DFT results

According to DFT-PBEsol, PtAl5 in P-3m1 has a V/N of 15.8 Å³/atom. According to PET-OMat-S (machine-learned potential), IrPdSi2 in Pmn21 has a lowest optical phonon frequency at Γ (imaginary shown as negative) of 84.86 cm-1. At the TASK level, Mg2CuInSe4 in I-42m (remark: doubtful) shows a hole conductivity effective mass (directional harmonic mean) of 0.776 m₀. At the DFT-PBEsol level, YCo2Si2 in I4/mmm (in the CaCo2Si2 lattice) shows a N(E) within ~0.2 eV of EF of 0.553 states/eV per atom. According to DFT-r2SCAN, MoIr5 in Cmmm (at 8 GPa) has a N(E) within ~0.2 eV of EF of 0.664 states/eV per atom. According to DFT-r2SCAN, ordered In0.5Ga0.5BN2 in Amm2 (+2.4% uniaxial strain parallel to [010]) has a length of lattice vector a of 2.869 Å, a b-axis lattice constant of 5.950 Å, a lattice constant c of 8.809 Å, a D_calc of 5.789 g/cm3, a mean nearest-neighbor separation of 1.734 Å and a minimum first-shell coordination distance d_min of B of 1.583 Å. At the PET-OMat-S (machine-learned potential) level, Ta3Li2 in I4/mmm shows an elastic constant C44 of 22.96 GPa, a Poisson's ratio (Voigt–Reuss–Hill average) of 0.278, a polycrystalline P-wave velocity of 2.867 km/s, a polycrystalline transverse sound velocity of 1.589 km/s and a Debye temperature from elastic constants of 201.5 K. According to DFT-PBEsol, ZnPtSb in F-43m has a lowest optical phonon frequency at Γ (imaginary shown as negative) of 133.3 cm-1, an EPC constant λ of 0.460 and a mean free path of electrons at room temperature of 10.10 nm. At the DFT-HSE06 level, Mg3Nb2O8 in R-3m shows a ΔHf of -2.82 eV/atom. At the PBEsol+D3+SOC level, Ba2Sn in I4/mmm shows a computed VBM–CBM gap of 0.00 eV. At the DFT-r2SCAN level, ordered LaAu2Zn0.5Cd1.5 in C222 shows a computed VBM–CBM gap of 0.00 eV. According to DFT-PBEsol, Na3AuO in Pm-3m (biaxially strained by +2% in the (001) plane) has an energy difference ΔE with respect to the unstrained lattice of 3.367 meV atom⁻¹ and an average in-plane stress (σxx + σyy)/2 (tensile > 0) of 1.398 GPa. At the TPSS level, Ge2S3Te in P3m1 (remark: doubtful: it includes the strain energy of another functional's geometry) shows a ΔHf of -0.13 eV/atom. At the DFT (LDA) level, RbSrH2F in P4/mmm shows a me* of 0.44 m₀. Experiment gives SrCN2 (R-3m) at ambient pressure a = 3.973, c = 15.028 Å (293 K, diffraction). According to DFT-PBEsol, β-SrCN2 (at 6 GPa) has a length of lattice vector a of 3.797 Å, a lattice constant c of 14.97 Å, a D_calc of 3.403 g/cm3, a mean nearest-neighbor separation of 1.556 Å, a minimum first-shell coordination distance d_min of N of 1.231 Å and a largest N–ligand distance in the first coordination shell of 1.231 Å. According to SevenNet-0 (machine-learned potential), AuZnAl4 in I41/amd has an elastic constant C44 of 24.86 GPa, a Poisson's ratio (Voigt–Reuss–Hill average) of 0.401, a polycrystalline P-wave velocity of 4.551 km/s, a polycrystalline transverse sound velocity of 1.852 km/s and a Debye temperature from elastic constants of 236.4 K. According to DFT-PBEsol, In2Al3PAs4 in I-4m2 (+3.6% shear strain between [001] and [100]) (remark: without LO-TO splitting) has a top zone-centre optical mode of 402 cm-1. According to DFT (LDA), 1T-VS2 (+2.4% uniaxial strain parallel to [11-20]) (remark: doubtful) has a V/N of 15.7 Å³/atom. According to HISS, NaZn2AlTe4 in I-42m has a computed VBM–CBM gap of 2.49 eV. At the MACE-MPA-0 (machine-learned potential) level, ordered Sc0.25In0.5Al0.25N in R3m shows a Voigt–Reuss–Hill shear modulus of 103.1 GPa, a Young's modulus (Voigt–Reuss–Hill average) of 261.8 GPa, an elastic constant C11 of 346.8 GPa, an elastic constant C12 of 140.4 GPa, an elastic constant C13 of 89.99 GPa and an elastic constant C33 of 374.2 GPa. According to PET-MAD-S 1.6 (machine-learned potential), ordered Ge0.5SiSn0.5PbC2 in P1 has a V/N of 16.3 Å³/atom. At the DFT-HSE06 level, Al2CO in R-3m shows a ΔHf of -1.36 eV/atom. At the PET-MAD-S 1.6 (machine-learned potential) level, Cd3Hg3Se2Te4 in Cm shows a ΔHf of -0.43 eV/atom. At the WC level, ZrPd3Au2 in Cmmm (biaxially strained by +2% in the (001) plane) shows a N(E) within ~0.2 eV of EF of 0.343 states/eV per atom.